Calculated properties

MACE-MPA-0 (machine-learned potential) gives Fe2Co6NiSi3 (space group I4/mmm) a VRH shear modulus G of 72.39 GPa, a modulus of elasticity (Hill average) of 196.8 GPa, a C11 of 387.0 GPa, a C12 of 96.84 GPa, a C13 of 215.8 GPa and a C33 of 266.5 GPa.
DFT-r2SCAN predicts that ordered InSb<sub>0.75</sub>P<sub>0.25</sub> (space group P-43m, no. 215) has a VRH shear modulus G of 24.76 GPa, a modulus of elasticity (Hill average) of 63.57 GPa, a C11 of 71.33 GPa, a C12 of 37.79 GPa, a C44 of 32.16 GPa and a ν<sub>VRH</sub> of 0.284.
MACE-MPA-0 (machine-learned potential) predicts that MnCoNi<sub>6</sub> (space group C2/m, no. 12) has a VRH shear modulus G of 94.48 GPa, a modulus of elasticity (Hill average) of 242.9 GPa, a ν<sub>VRH</sub> of 0.285, a polycrystalline longitudinal sound velocity of 6.039 km s⁻¹, a transverse wave speed c<sub>T</sub> in a polycrystalline solid of 3.309 km s⁻¹ and a θ<sub>D</sub> from the mean sound velocity of 490.8 K.
DFT-PBEsol predicts that InGa<sub>5</sub>As<sub>6</sub> (space group P3m1, no. 156) has a VRH shear modulus G of 37.31 GPa, a modulus of elasticity (Hill average) of 93.80 GPa, a C11 of 118.3 GPa, a C12 of 43.69 GPa, a C13 of 28.54 GPa and a C33 of 140.8 GPa.
PET-MAD-S 1.6 (machine-learned potential) gives YN (space group P6<sub>3</sub>/mmc, no. 194) (starting from the P63/mmc structure) a VRH shear modulus G of 56.93 GPa, a modulus of elasticity (Hill average) of 148.2 GPa, an energy relative to the rock-salt phase of 102.4 meV atom⁻¹ and a ν<sub>VRH</sub> of 0.301.
SevenNet-0 (machine-learned potential) gives ScGeSbTe<sub>4</sub> (space group Cmme, no. 67) a VRH shear modulus G of 20.18 GPa, a modulus of elasticity (Hill average) of 51.64 GPa, an ω<sub>max</sub>(Γ) of the simulation cell of 150.5 1/cm, a ΔE relative to the I-4m2 configuration of -13.96 meV atom⁻¹, a ν<sub>VRH</sub> of 0.279 and a polycrystalline longitudinal sound velocity of 3.385 km s⁻¹.
PET-OMat-S (machine-learned potential) predicts that Ti<sub>3</sub>Ga (space group Fm-3m, no. 225) has a VRH shear modulus G of 31.54 GPa, a modulus of elasticity (Hill average) of 86.17 GPa, a ΔE relative to P63/mmc of 122.3 meV atom⁻¹ and a ν<sub>VRH</sub> of 0.366.
DFT-PBEsol predicts that CoF2 (space group P42/mnm) (on the lattice of MnF2) has a VRH shear modulus G of 23.28 GPa, a modulus of elasticity (Hill average) of 61.40 GPa, a highest spin magnetic moment among all atomic sites of 2.549 μB, a ν<sub>VRH</sub> of 0.319 and a polycrystalline longitudinal sound velocity of 4.579 km s⁻¹. As measured, unstrained CoF2 (rutile, P42/mnm) has a shear modulus of 37.71 GPa (298 K, Hill average from single-crystal elastic constants, ultrasonic pulse), an ordered moment of 2.57 μB (powder, for Co, neutron diffraction), a Poisson's ratio of 0.347 (298 K, Hill average from single-crystal elastic constants, ultrasonic pulse) and a longitudinal speed of sound of 5.916 km/s (298 K, isotropic Hill average from single-crystal elastic constants, ultrasonic pulse).
MACE-MPA-0 (machine-learned potential) predicts that ordered Ta<sub>0.5</sub>Nb<sub>0.5</sub>C (space group P-6m2, no. 187) has a VRH shear modulus G of 77.39 GPa and a modulus of elasticity (Hill average) of 212.9 GPa.
SevenNet-0 (machine-learned potential) gives Ag a VRH shear modulus G of 15.75 GPa, a modulus of elasticity (Hill average) of 44.67 GPa, a C11 of 104.2 GPa, a C12 of 84.40 GPa, a C44 of 21.49 GPa and a ν<sub>VRH</sub> of 0.418. As measured, it has a shear modulus of 30.3 GPa (293 K, isotropic aggregate), a Young's modulus of 81 GPa, a C11 of 124 GPa (single crystal, 300 K), a C12 of 93.4 GPa (A1, single crystal, 298 K, adiabatic), a C44 of 46 GPa (single crystal, 300 K) and a Poisson's ratio of 0.37 (fcc, 298 K).
SevenNet-0 (machine-learned potential) predicts that LiHg<sub>5</sub>O<sub>3</sub>F<sub>5</sub> (space group R3m, no. 160) has a VRH shear modulus G of 8.13 GPa, a modulus of elasticity (Hill average) of 23.12 GPa, a C11 of 64.82 GPa, a C12 of 49.48 GPa, a C13 of 38.28 GPa and a C33 of 66.80 GPa.
EAM (force field) gives Al a VRH shear modulus G of 32.23 GPa, a modulus of elasticity (Hill average) of 85.38 GPa, a C11 of 116.6 GPa, a C12 of 63.19 GPa, a C44 of 36.56 GPa and a ν<sub>VRH</sub> of 0.324. In experiments on Al (Fm-3m), the shear modulus is 26 GPa (typical value), the Young's modulus is 70 GPa (bulk), the C11 is 108 GPa (fcc), the C12 is 61.9 GPa, the C44 is 28.4 GPa (fcc, single crystal, 298 K) and the Poisson's ratio is 0.33 (cast).